According to Boltzmann equation in r2SCAN+U+rVV10, O1-CoO₂ (remark: without scattering by spins) has a lattice thermal conductivity in its worst direction at 300 K by the Boltzmann equation in r2SCAN+U of 5.88 W/(m K), a ratio of the best direction's lattice thermal conductivity to the worst's at 300 K by the Boltzmann equation in r2SCAN+U of 40.16 and a mean lattice thermal conductivity in r2SCAN+U with dispersion forces at 300 K of 159.26 W/(m K).
According to DFT-HSE06, Bi₂Si₂O₇ in Fd3̄m, no. 227 has a formation energy of -1.81 eV per atom.
According to DFT-HSE06, alpha-BiB₃O₆ in C2, no. 5 has a volume of 11.9 Å³ per atom. In experiments on it, the volume is 11.13 Å³/atom (diffraction).
At the r2SCAN, Reuss's bound at 300 K level, Nb₂Mg₃O₈ in C2/m, no. 12 shows a Reuss bulk modulus at 300 K by r2SCAN of 111.3 GPa.
According to DFT-HSE06, ScHO in Pnma has a volume of 9.9 Å³ per atom.
According to HSE06+D3, GaAgP₂Se₆ in P3̄1c, no. 163 has a volume of 22.3 Å³ per atom. Experimentally, it has a volume of 23.44 Å³/atom (diffraction).
At the phonons alone in r2SCAN, at 300 K level, TiMgSc₂B₄N₂ in R3m, no. 160 shows a mean free path of electrons at 300 K in r2SCAN, with any correction for spin-orbit coupling of 11.8 nm and a phonon-limited resistivity at 300 K of 31.37 μΩ cm.
At the r2SCAN+rVV10 level, NbInO₃ in R3̄, no. 148 shows a volume of 16.8 Å³ per atom.
According to DFT-PBEsol, a (101) slab of Os₃Ti₂Sc in P4/mmm, no. 123 has a surface energy of 3.05 J/m².
According to DFT-PBEsol, Cs6CdTl6Ge6 in R-3 has a shear modulus of 3 GPa and a Young's modulus of 9 GPa.
At the r2SCAN+rVV10 level, Pt₄MgLi₃Te₄ in P4̄3m, no. 215 shows a volume of 19.8 Å³ per atom.
At the r2SCAN, from the optical spectrum level, Sc₂Nd₂BaLi₂Te₆ in R3̄m, no. 166 shows a plasma energy of the free electrons of 2.26 eV.